DFT results

When tetragonal GdHgSbO [P4/nmm] is calculated with DFT-HSE06, the theoretical least direct gap is 0.51 eV.
We ran DFT-HSE06 on monoclinic K2U2HfTe6 [C2/m] and found that its theoretical least direct gap is 0.79 eV.
We ran r2SCAN+rVV10 on orthorhombic CrSeBr [Pmmn] and found that its theoretical least direct gap is 0.56 eV.
We ran DFT-HSE06 on KGd2NbO6 [C2/m] and found that its theoretical least direct gap is 5.35 eV.
When monoclinic BiAuOSe [P2_1] is calculated with DFT-HSE06, the theoretical least direct gap is 1.85 eV, the theoretical band gap with spin-orbit coupling is 1.58 eV and the theoretical least direct gap with spin-orbit coupling is 1.60 eV.
We ran DFT-HSE06 on monoclinic ordered Mg0.25Zn0.75O [Cm] and found that its theoretical least direct gap is 3.08 eV and its theoretical band gap with spin-orbit coupling is 3.07 eV. Experimentally, Mg0.25Zn0.75O (alloy, wurtzite, P63mc) has a band gap of 3.8 eV (film, 300 K, optical absorption).
When orthorhombic ordered SnSe1.5S0.5 [Pmn2_1] is calculated with DFT-HSE06, the theoretical least direct gap is 1.34 eV, the theoretical band gap with spin-orbit coupling is 1.17 eV and the theoretical least direct gap with spin-orbit coupling is 1.24 eV.
When monoclinic Rb2NpBr4F2 [C2/m] is calculated with r2SCAN+U, the theoretical least direct gap is 2.09 eV and the theoretical band gap with spin-orbit coupling is 1.99 eV.
When cubic VFeCoBe [F-43m] is calculated with DFT-r2SCAN, the theoretical least direct gap is 0.25 eV.
We ran DFT-HSE06 on cubic Cs2TlIrCl6 [Fm-3m] and found that its theoretical least direct gap is 3.28 eV, its theoretical band gap with spin-orbit coupling is 2.81 eV and its theoretical least direct gap with spin-orbit coupling is 2.91 eV.
We ran DFT-HSE06 on trigonal SmYGeI2 [P3m1] (remark: 4f levels left out) and found that its theoretical least direct gap is 0.87 eV.
When trigonal BaMnMoO6 [P312] is calculated with r2SCAN+U, the theoretical least direct gap is 2.35 eV.
When Na3In3OsO8 [R-3m] is calculated with DFT-HSE06, the theoretical least direct gap is 1.32 eV.
When LiTl2CrCl6 [P-3m1] is calculated with DFT-HSE06, the theoretical least direct gap is 3.86 eV and the theoretical band gap with spin-orbit coupling is 3.84 eV.
We ran DFT-HSE06 on monoclinic KCOF3 [P2_1/c] and found that its theoretical least direct gap is 8.63 eV and its theoretical band gap with spin-orbit coupling is 8.63 eV.
We ran DFT-HSE06 on monoclinic ordered Rb3AuBr1.5Cl0.5 [C2/m] and found that its theoretical least direct gap is 3.91 eV, its theoretical band gap with spin-orbit coupling is 3.71 eV and its theoretical least direct gap with spin-orbit coupling is 3.85 eV.